Calculated properties

At the HSEsol level, ZrTe3 (P21/m) shows a theoretical band gap of 0.00 eV. When ZrTe3 (P21/m) is measured, the band gap is 0 eV (monoclinic, a metal, no gap).
At the r2SCAN meta-GGA level, a neutral Ti antisite on the Mo site in Ti4MoSi3 (Cmmm) (32 atoms/cell) shows a mean outward shift of the defect site's first shell of neighbours of 0.002 Å and a largest shift of a host atom of 0.023 Å.
At the r2SCAN meta-GGA level, an Y-for-Sr substitution in SrLa4 (I4/mmm) (substituted fraction x = 1/5) shows a substitution energy of 0.13 eV.
At the DFT-LDA level, a Co-for-Cr substitution in a sheet of CrPS3Te (substituted fraction x = 1/6) shows an electron affinity of 5.39 eV.
At the HSE06 hybrid DFT level, MgHg2SSe2 (Cmc21) shows a theoretical band gap of 1.25 eV.
According to DFT (PBEsol), a Zn-for-Co substitution in CsCl-type CoSi (Pm-3m) (substituted fraction x = 1/16) has a density of states within about 0.4 eV of the Fermi level of 0.730 states/eV per atom, a spin polarisation near the Fermi level of -19.52 %, a net spin moment of the cell of 4.36 μB and a largest spin moment on one atom of 0.432 μB.
At the r2SCAN+rVV10 level, the (100) facet of TiCoSn (Pnma) (film 12.4 angstroms in thickness) shows a work function of 4.21 eV.
According to MACE-MPA-0 (machine-learned potential), RuRh3Co2 (P3m1) has a shear modulus (Hill average) of 121.5 GPa, a Young's modulus (Hill average) of 314.2 GPa, an elastic constant C11 of 466.0 GPa, an elastic constant C12 of 183.9 GPa, an elastic constant C13 of 141.4 GPa and an elastic constant C33 of 416.1 GPa.
At the DFT (PBEsol) level, the (100) facet of Si2CGe (Fmm2) (film 3.5 angstroms in thickness) shows a surface energy of 1.19 J/m2.
According to MS-PBEl, Fe13Ge3 (Pm-3m) has a density of states within about 0.4 eV of the Fermi level of 0.755 states/eV per atom, a spin polarisation near the Fermi level of -33.91 % and a largest spin moment on one atom of 2.643 μB.
At the HSE06 hybrid DFT level, a Nb-for-Mo substitution (next to 2 Mo and 6 Ta) in Ta5Mo3 (Pmm2) (substituted fraction x = 1/12) shows a density of states within about 0.4 eV of the Fermi level of 0.772 states/eV per atom.
According to HISS, the (110) facet of MoPtPd (Imm2) (film 11.2 angstroms in thickness) (remark: doubtful: it includes the strain energy of another functional's geometry) has a surface energy of 2.25 J/m2.
At the HSE06 hybrid DFT level, a Nb-for-Sn substitution in BeSnPAs (I212121) (substituted fraction x = 1/8) (remark: doubtful: it includes the strain energy of another functional's geometry) shows a substitution energy of 0.99 eV.
At the HSE06 hybrid DFT level, Nb16MoRh15 (I4/mmm) shows a density of states within about 0.4 eV of the Fermi level of 0.708 states/eV per atom.
According to r2SCAN meta-GGA, Ga substituting for Ge in La5Rh2Ge (Fmmm) (1 in 4) has a substitution energy of 0.76 eV.
At the r2SCAN meta-GGA level, Mg substituting for Li in LiMnO2 (Fddd) (1 in 8) shows a net spin moment of the cell of 1 μB and a largest spin moment on one atom of 4.168 μB.
At the DFT (PBEsol) level, Pb substituting for Tl (site 1 of 2) in KTl (P63/mmc) (1 in 16) (remark: doubtful: the moment doesn't fit the electron count, so bands are partly filled on this k-mesh) shows a net spin moment of the cell of 0.575 μB and a largest spin moment on one atom of 0.044 μB.
At the SOGGA level, YCuTe2 (P2/m) shows a theoretical gap between filled and empty levels of 0.000 eV.
According to DFT-LDA, the (010) facet of Rb2Li2PbO4 (C2/m) (film 3.4 angstroms in thickness) has an ionization energy of 4.15 eV.
At the DFT (PBEsol) level, an As-for-Se substitution in Cu2PdGeSe4 (I-42m) (substituted fraction x = 1/16) shows a substitution energy of 0.50 eV.
According to DFT (PBEsol), La substituting for Ba in BaNi3 (P63/mmc) (1 in 8) has a substitution energy of -0.73 eV.
According to r2SCAN meta-GGA, ullmannite-type IrSbS has a volume of 18.7 Å³/atom. In the lab, IrSbS (Pca21) shows a volume of 18.23 Å³/atom (diffraction).
At the r2SCAN meta-GGA level, a (010) thin film of TaPt2Si3 (ca. 9 Å thick, in the ordered crystal's own setting, outermost Ta sites occupied by Hf) shows a density of states within about 0.2 eV of the Fermi level of 0.538 states/eV per atom.
At the r2SCAN meta-GGA level, a neutral Se vacancy (site 4 of 5) in Pb2Sn4Se5Te (P3m1) (36 atoms/cell) shows a mean outward shift of the defect site's first shell of neighbours of -0.142 Å and a largest shift of a host atom of 0.400 Å.
According to DFT-LDA, W2Mo3S6Se4 (Cm) has a theoretical band gap of 0.87 eV.
At the DFT-LDA level, CaTlTeI (R3m) shows a formation energy of -1.24 eV/atom.
At the HSE12s+SOC level, the (010) facet of GaAl2P2Sb (Cm) (film 10.0 angstroms in thickness) shows an electron affinity of 4.33 eV.
According to HSE06 hybrid DFT, TiNi2Cu (Pmmn) (remark: doubtful: it includes the strain energy of another functional's geometry) has a formation energy of -0.28 eV/atom.
According to DFT-LDA, SnGe2Si2C (Cm) (remark: doubtful: it includes the strain energy of another functional's geometry) has an energy of mixing from Ge3Si2C and Sn3Si2C in the Cm structure of 43.95 meV/atom.
At the r2SCAN meta-GGA level, a neutral Hg vacancy (site 3 of 3) in Hg3Zn5S8 (Pm) (32-atom cell) (remark: doubtful: the moment doesn't fit the electron count, so bands are partly filled on this k-mesh) shows a net spin moment of the cell of 1.309 μB and a largest spin moment on one atom of 0.235 μB.
At the r2SCAN meta-GGA level, a neutral Ba vacancy (13-fold site) in Ba3SnO (Imma) (30-atom cell, from the pure elements) shows a formation energy of 1.93 eV.
According to WC, a neutral Bi vacancy in a sheet of CaBi2S4 (28 atoms/cell) (remark: doubtful) has a theoretical widest gap near the Fermi level of 0.647 eV.